Simulation summary

- Li2AgSb in Cmcm, (100) surface, 8.1 Å film: SCAN electron affinity 2.95 eV
- GaAlP2 in #26: DFT-PBEsol bulk modulus 86 GPa
- perovskite KMgF3 in #221, Li_i^× defect, 40-atom supercell, elemental reference states: r²SCAN+rVV10 defect formation energy 3.86 eV
- Pb2SnTiO6 in #99, Li_i^× defect, 30-atom supercell, elemental reference states: revTPSS (remark: doubtful: it includes the strain energy of another functional's geometry) defect formation energy 0.06 eV
- Al2PSb(11-20) surface in #160, t_film = 8.2 Å: WC ionization energy 5.04 eV
- CrMoCN(11-20) surface in #156, t_film = 7.0 Å: DFT (LDA) (remark: doubtful) density of states within about 0.2 eV of the Fermi level 0.551 states/eV per atom
- wurtzite ZnTe in P63mc, (10-10) surface, 3.7 Å film: DFT-PBEsol electron affinity 3.18 eV; vs measured: ZnTe (F-43m): electron affinity 3.53 eV
- Si4Ge3Sn in #160, Bi_Sn defect, 1 out of 4: PET-OMAD-S (machine-learned potential) substitution energy 0.88 eV
- cubic perovskite CsPbBr3: PET-OMat-S+D3(BJ) (machine-learned potential) volume 41.6 Å³/atom; vs measured: volume 40.45 Å³/atom (diffraction)
- CuOsO3 in R-3c, Ag substituting for Cu, 1 in 8: PET-OMAD-S (machine-learned potential) substitution energy 1.02 eV
- Cr3MoFeCoB4 in #6: DFT-PBE net moment 0.23 μB/atom
- Pb3Se2Te(001) surface in #71, t_film = 13.2 Å: DFT-r2SCAN ionization energy 4.79 eV
- Sr2CaTa3O9 in #123, Vac_Ta^× defect (site 1 of 2), 30-atom supercell: DFT (LDA) density of states within about 0.4 eV of the Fermi level 0.074 states/eV per atom
- CoPt2NiSi2 in R3m: DFT-r2SCAN energy of formation -0.49 eV/atom
- YZrPt2(010) surface in #38, t_film = 3.5 Å: DFT-PBEsol surface energy 1.56 J/m2
- zinc-blende InP in #216, Vac_P^× defect, 32-atom supercell: r²SCAN+D4 (remark: doubtful) net spin moment of the cell 0.296 μB, largest spin moment on one atom 0.022 μB
- MoSeTe in #6, atomically thin sheet, N = 2 layers: PBE+D3(BJ) mean distance to the nearest neighbour 2.617 Å, height between the outermost atoms 10.41 Å, mean spacing of the layers 6.505 Å
- Y2O3, film with its surfaces parallel to the (0001) planes, approximately 10 Å thick, with Al on the outermost Y sites: DFT-PBEsol ionization energy 6.25 eV
- Zr3WRu2Si3(010) surface in #38, t_film = 5.9 Å: DFT-PBEsol surface energy 2.75 J/m2
- Ga5AlN6 in Cm, neutral Ga vacancy (site 4 of 5), 24-atom cell: DFT-r2SCAN theoretical widest gap near the Fermi level 0.728 eV, theoretical gap between filled and empty levels 0.128 eV
- In2TeSe in #186, Cd_In defect (next to 1 In and 3 Se), 1 out of 16: rev-vdW-DF2 (remark: doubtful: the moment doesn't fit the electron count, so bands are partly filled on this k-mesh) net spin moment of the cell 0.530 μB, largest spin moment on one atom 0.027 μB
- fluorite-type PbF2(111) surface, t_film = 3.4 Å: DFT-PBEsol electron affinity 3.20 eV
- CuSi2P3 in #156: PBE+D4 density of states within about 0.2 eV of the Fermi level 0.345 states/eV per atom
- SnSi5Ge6 in #6, Ge_Si^× defect (site 4 of 5), 24-atom supercell, elemental reference states: DFT-PBE (remark: doubtful) defect formation energy -0.02 eV